Simulation summary

Q: What does PET-OMat-S (machine-learned potential) give for Cd3Hg3S4Te2 in P3m1?
A: The Tr(κ_L)/3 at 300 K is 0.831 W/mK, the lattice thermal conductivity κ_⊥ (normal to c) at 300 K is 0.943 W/mK, the lattice thermal conductivity κ_L along c at 300 K is 0.605 W/mK and the direction-averaged lattice contribution to the thermal conductivity at 300 K with every element isotopically pure is 0.837 W/mK.

Q: What does r2SCAN give for B₃N₂P in I-4m2 (under biaxial strain of +1.5% in the (110) plane) (remark: doubtful: two programs disagree under PBEsol)?
A: The Tr(κ_L)/3 at 300 K is 139.2 W/mK, the lattice thermal conductivity κ_⊥ (normal to c) at 300 K is 157.6 W/mK and the direction-averaged lattice contribution to the thermal conductivity at 300 K with every element isotopically pure is 152.1 W/mK.

Task: estimate the PET-OMat-S (machine-learned potential) result for SrCa2Mg6Sb6 in P-31m.
Answer: Tr(κ_L)/3 at 300 K 3.768 W/mK, lattice thermal conductivity κ_⊥ (normal to c) at 300 K 3.901 W/mK, lattice thermal conductivity κ_L along c at 300 K 3.502 W/mK and direction-averaged lattice contribution to the thermal conductivity at 300 K with every element isotopically pure 3.803 W/mK

Task: estimate the PBEsol result for LaNbO₄ in I4₁/amd.
Answer: Tr(κ_L)/3 at 300 K 5.425 W/mK, lattice thermal conductivity κ_⊥ (normal to c) at 300 K 4.875 W/mK, lattice thermal conductivity κ_L along c at 300 K 6.524 W/mK and direction-averaged lattice contribution to the thermal conductivity at 300 K with every element isotopically pure 5.427 W/mK

In the lab, AlSb (F-43m) shows a thermal conductivity of 0.56 W/(cm K), or 56 W/(m K) (zincblende, 300 K).
Q: What does PET-MAD-S 1.6 (machine-learned potential) give for B3 AlSb?
A: The Tr(κ_L)/3 at 300 K is 48.25 W/mK and the direction-averaged lattice contribution to the thermal conductivity at 300 K with every element isotopically pure is 49.71 W/mK.

When GaAs (F-43m) is measured, the thermal conductivity is 0.45 W/(cm K) (n-type). When unstrained GaAs (F-43m) is measured, the thermal conductivity is 0.46 W/(cm K) (300 K).
Task: estimate the r2SCAN result for wurtzite GaAs in P6₃mc (under biaxial strain of -0.5% in the (11-20) plane) (remark: doubtful: two programs disagree under PBEsol).
Answer: Tr(κ_L)/3 at 300 K 39.98 W/mK, lattice thermal conductivity κ_L along c at 300 K 40.34 W/mK and direction-averaged lattice contribution to the thermal conductivity at 300 K with every element isotopically pure 40.90 W/mK

Task: estimate the PET-OMat-S (machine-learned potential) result for Ge3Si in P-3m1.
Answer: Tr(κ_L)/3 at 300 K 34.53 W/mK, lattice thermal conductivity κ_⊥ (normal to c) at 300 K 38.86 W/mK, lattice thermal conductivity κ_L along c at 300 K 25.87 W/mK and direction-averaged lattice contribution to the thermal conductivity at 300 K with every element isotopically pure 38.26 W/mK

Task: estimate the PET-OMAD-S (machine-learned potential) result for InAl₄P₅ in R3m (under biaxial strain of +1% in the (0001) plane).
Answer: Tr(κ_L)/3 at 300 K 29.99 W/mK, lattice thermal conductivity κ_⊥ (normal to c) at 300 K 38.54 W/mK and direction-averaged lattice contribution to the thermal conductivity at 300 K with every element isotopically pure 30.03 W/mK

Task: estimate the PBEsol result for delafossite AgInO₂ in R-3m.
Answer: Tr(κ_L)/3 at 300 K 17.09 W/mK and direction-averaged lattice contribution to the thermal conductivity at 300 K with every element isotopically pure 17.17 W/mK

Q: What does PET-OMat-S (machine-learned potential) give for LiSrN in P4₂/mmc?
A: The Tr(κ_L)/3 at 300 K is 8.962 W/mK, the lattice thermal conductivity κ_⊥ (normal to c) at 300 K is 10.34 W/mK, the lattice thermal conductivity κ_L along c at 300 K is 6.209 W/mK and the direction-averaged lattice contribution to the thermal conductivity at 300 K with every element isotopically pure is 9.094 W/mK.

Task: estimate the r2SCAN result for LiMgSeCl in R3m.
Answer: Tr(κ_L)/3 at 300 K 5.120 W/mK, lattice thermal conductivity κ_⊥ (normal to c) at 300 K 5.499 W/mK, lattice thermal conductivity κ_L along c at 300 K 4.362 W/mK and direction-averaged lattice contribution to the thermal conductivity at 300 K with every element isotopically pure 5.264 W/mK

Q: What does PET-MAD-S 1.6 (machine-learned potential) give for CaS in R3m?
A: The Tr(κ_L)/3 at 300 K is 11.34 W/mK, the lattice thermal conductivity κ_⊥ (normal to c) at 300 K is 11.62 W/mK, the lattice thermal conductivity κ_L along c at 300 K is 10.77 W/mK and the direction-averaged lattice contribution to the thermal conductivity at 300 K with every element isotopically pure is 11.81 W/mK.

Task: estimate the PET-OMat-S (machine-learned potential) result for ScGaAl₂N₄ in P3m1 (uniaxial strain ε = +0.5% along [0001]).
Answer: Tr(κ_L)/3 at 300 K 67.39 W/mK, lattice thermal conductivity κ_⊥ (normal to c) at 300 K 85.20 W/mK, lattice thermal conductivity κ_L along c at 300 K 31.79 W/mK and direction-averaged lattice contribution to the thermal conductivity at 300 K with every element isotopically pure 68.84 W/mK

Q: What does PET-OMat-S (machine-learned potential) give for InGaPSb in Pmm2?
A: The Tr(κ_L)/3 at 300 K is 13.32 W/mK and the direction-averaged lattice contribution to the thermal conductivity at 300 K with every element isotopically pure is 13.50 W/mK.

Q: What does PET-MAD-S 1.6 (machine-learned potential) give for GaAl₃As₄ in R3m?
A: The Tr(κ_L)/3 at 300 K is 43.18 W/mK, the lattice thermal conductivity κ_⊥ (normal to c) at 300 K is 49.90 W/mK and the direction-averaged lattice contribution to the thermal conductivity at 300 K with every element isotopically pure is 43.59 W/mK.

Task: estimate the PET-OMat-S (machine-learned potential) result for HfZrSi2O8 in I-4 (-1.2% biaxial strain in the (001) plane).
Answer: Tr(κ_L)/3 at 300 K 11.82 W/mK, lattice thermal conductivity κ_⊥ (normal to c) at 300 K 14.35 W/mK, lattice thermal conductivity κ_L along c at 300 K 6.744 W/mK and direction-averaged lattice contribution to the thermal conductivity at 300 K with every element isotopically pure 11.94 W/mK

Q: What does PET-OMAD-S (machine-learned potential) give for NbNO in I4₁md?
A: The Tr(κ_L)/3 at 300 K is 5.468 W/mK, the lattice thermal conductivity κ_⊥ (normal to c) at 300 K is 7.106 W/mK, the lattice thermal conductivity κ_L along c at 300 K is 2.192 W/mK and the direction-averaged lattice contribution to the thermal conductivity at 300 K with every element isotopically pure is 5.469 W/mK.

Q: What does r2SCAN give for Mg₄ZnO₅ in I4/m (under biaxial strain of +1.5% in the (100) plane)?
A: The Tr(κ_L)/3 at 300 K is 16.10 W/mK, the lattice thermal conductivity κ_⊥ (normal to c) at 300 K is 16.40 W/mK, the lattice thermal conductivity κ_L along c at 300 K is 15.51 W/mK and the direction-averaged lattice contribution to the thermal conductivity at 300 K with every element isotopically pure is 16.53 W/mK.

Q: What does PET-OMat-S (machine-learned potential) give for Zn₂SSe in I-42d?
A: The Tr(κ_L)/3 at 300 K is 14.63 W/mK, the lattice thermal conductivity κ_⊥ (normal to c) at 300 K is 14.52 W/mK, the lattice thermal conductivity κ_L along c at 300 K is 14.85 W/mK and the direction-averaged lattice contribution to the thermal conductivity at 300 K with every element isotopically pure is 15.36 W/mK.

Measurements on CdSe (hexagonal, P63mc) find a thermal conductivity of 6.9 W/(m K) (single crystal, along c, undoped). Measurements on unstrained CdSe (hexagonal, P63mc) find a thermal conductivity of 0.09 W/(cm K). Measurements on unstrained CdSe (hexagonal, point group 6mm, P63mc) find a thermal conductivity of 6.2 W/(m K) (single crystal, in the basal plane, 293 K).
Q: What does PET-OMat-S (machine-learned potential) give for wurtzite CdSe in P6₃mc (under biaxial strain of -1% in the (0001) plane)?
A: The Tr(κ_L)/3 at 300 K is 8.250 W/mK, the lattice thermal conductivity κ_⊥ (normal to c) at 300 K is 7.547 W/mK, the lattice thermal conductivity κ_L along c at 300 K is 9.657 W/mK and the direction-averaged lattice contribution to the thermal conductivity at 300 K with every element isotopically pure is 8.441 W/mK.

Task: estimate the PET-MAD-S 1.6 (machine-learned potential) result for Mg2HfO4 in Fd-3m.
Answer: Tr(κ_L)/3 at 300 K 16.82 W/mK and direction-averaged lattice contribution to the thermal conductivity at 300 K with every element isotopically pure 17.06 W/mK

Measurements on HfO2 (phase not stated) find a thermal conductivity of 1.14 W/(m K) (298 to 698 K).
Task: estimate the PET-OMAD-S (machine-learned potential) result for HfO₂ in Pca2₁.
Answer: Tr(κ_L)/3 at 300 K 10.77 W/mK and direction-averaged lattice contribution to the thermal conductivity at 300 K with every element isotopically pure 10.80 W/mK

Q: What does r2SCAN give for Li₂TaNbO₄ in P-6m2 (1:1 superlattice)?
A: The Tr(κ_L)/3 at 300 K is 21.18 W/mK, the lattice thermal conductivity κ_⊥ (normal to c) at 300 K is 29.90 W/mK, the lattice thermal conductivity κ_L along c at 300 K is 3.717 W/mK and the direction-averaged lattice contribution to the thermal conductivity at 300 K with every element isotopically pure is 21.41 W/mK.

Experiment gives unstrained ZnTe (F-43m) a thermal conductivity of 18 W/(m K) (300 K). Experiment gives unstrained ZnTe (cubic, F-43m) a thermal conductivity of 0.18 W/(cm K) (300 K).
Q: What does PET-OMat-S (machine-learned potential) give for cubic ZnTe (uniaxial strain ε = +1.5% along [111])?
A: The Tr(κ_L)/3 at 300 K is 12.54 W/mK, the lattice thermal conductivity κ_⊥ (normal to c) at 300 K is 12.54 W/mK, the lattice thermal conductivity κ_L along c at 300 K is 12.53 W/mK and the direction-averaged lattice contribution to the thermal conductivity at 300 K with every element isotopically pure is 12.89 W/mK.